First-principles data

According to r2SCAN, PuMgCaO6 (No. 163) has a volume of 13 Å³/atom.
According to r2SCAN, VCu3NaS4 (No. 215) has a volume of 19 Å³/atom.
At the r2SCAN+rVV10 level, ScNaRb2Cl6 (No. 225) shows a volume of 27 Å³/atom.
According to r2SCAN, Zr2Mn3Fe (Ama2) has a volume of 16 Å³/atom.
According to r2SCAN, Sc2Sb (No. 139) has a volume of 23 Å³/atom. In experiments on Sc2Sb (P4/nmm), the volume is 23.09 Å³/atom (293 K, diffraction).
At the r2SCAN level, PtNi3Sc4 (No. 166) shows a volume of 16 Å³/atom.
According to r2SCAN, Al4Pt3MgLa2 (No. 115) has a volume of 20 Å³/atom.
At the r2SCAN+rVV10 level, TlPdScCl6 (P312) shows a volume of 28 Å³/atom.
At the r2SCAN level, W6Ta5Ti (No. 71) shows a volume of 17 Å³/atom.
According to r2SCAN, Y2RhIn (P4/mmm) has a volume of 23 Å³/atom.
According to r2SCAN, Ti12GaAl3 (Pmmm) has a volume of 17 Å³/atom.
According to r2SCAN, V2Cr4Ge3C3 (C2/c) has a volume of 11 Å³/atom.
According to r2SCAN, AlPt8La3 (No. 160) has a volume of 20 Å³/atom.
According to r2SCAN+rVV10, YbPo (No. 225) has a volume of 33 Å³/atom. Measurements on YbPo (Fm-3m) find a volume of 35.00 Å³/atom (diffraction).
According to r2SCAN, RhZn3K2F12 (No. 12) has a volume of 16 Å³/atom.
According to r2SCAN+rVV10, In2BaCs2I6 (No. 12) has a volume of 52 Å³/atom.